First-principles data

r²SCAN predicts that the (101) surface plane of Ni2AuSn in I4/mmm, tetragonal (13.2 Å slab) has a density of states within about 0.2 eV of the Fermi level of 0.575 states/eV per atom.
r²SCAN predicts that the (100) surface of CaMnSb2 in P4/nmm (10.7 Å film) (remark: not the ground state; doubtful: it includes the strain energy of another functional's geometry) has a surface energy of 0.90 J/m2.
WC gives Li3TeF in Pm-3m a volume of 14.7 Å³/atom.
optB88-vdW gives Ga_{Cd} (site 4 of 4) in MgCd2S3 in Cm, monoclinic (1 out of 12) a calculated widest gap near the Fermi level of 1.505 eV and a calculated gap between filled and empty levels of 0.000 eV.
As measured, Cd0.5Zn0.5S0.5Se0.5 (wurtzite, P63mc) has a band gap of 2.43 eV (film, 300 K, optical transmission). GGA-PBEsol gives the (100) surface plane of ordered Cd0.5Zn0.5S0.5Se0.5 in Pmn21, orthorhombic (8.1 Å slab) a calculated smallest direct gap of 1.947 eV.
r²SCAN gives neutral V_{Se} in CaYSeS in R3m, rhombohedral (28-atom simulation cell) a density of states within about 0.4 eV of the Fermi level of 0.372 states/eV per atom.
When undoped MgSiN2 (wurtzite-type superstructure, orthorhombic, Pna21) is measured, the band gap is 5.6 eV (powder, X-ray absorption and emission spectroscopy). HSE predicts that B_{Si} in orthorhombic MgSiN2 (1 out of 8) has a calculated widest gap near the Fermi level of 4.407 eV, a calculated gap between filled and empty levels of 0.608 eV, a net spin moment of the cell of 1 μB and a largest spin moment on one atom of 0.376 μB.
rMS-RPBEl gives Gd_{La} (16-fold site) in La6Al7 in R-3m, rhombohedral (1 out of 12) a density of states within about 0.4 eV of the Fermi level of 0.679 states/eV per atom, a spin polarisation near the Fermi level of 0.61 %, a net spin moment of the cell of 7.105 μB and a largest spin moment on one atom of 6.968 μB.